Computed values

formula  space group  system  method  cell volume per atom [Å³/atom]  expt.
NiO2F  C222_1, No. 20  -  GGA-PBEsol  9.4  -
Co3U  R-3m, No. 166  -  GGA-PBEsol  12.7  -
ZnNi2RuSc4  R-3m, No. 166  -  GGA-PBEsol  16.1  -
Al2In3N2As3  Imm2, No. 44  -  PET-MAD-S 1.6+D3(BJ) (machine-learned potential)  20.0  -
h-ditungsten trinitride  -  pressure: 6 GPa  r²SCAN+D3(BJ)  10.6  -
C14 Cr2Ti  P6_3/mmc, No. 194  -2% isotropic strain within the (0001) plane  r²SCAN+rVV10  12.9  unstrained Cr2Ti (P63/mmc): volume 14.05 Å³/atom (diffraction)
Ni5Sc  P6/mmm, No. 191  -  MACE-MPA-0 (machine-learned potential)  12.9  volume 12.34 Å³/atom (diffraction)
CrCo5  P4/mmm  -  GGA-PBEsol  10.3  -
BiPu4As3  Pm-3m, No. 221  -  r²SCAN  28.0  -
SnTa4C2As  P-6m2, No. 187  +1.6% isotropic strain within the (0001) plane  r²SCAN  15.2  -
SrB2S4  R-3, No. 148  +3% isotropic strain within the (0001) plane  GGA-PBEsol  22.4  unstrained SrB2S4 (R-3): volume 21.93 Å³/atom (diffraction)
RbNa2Au3BiAs  R3m  -  HSE06  27.0  -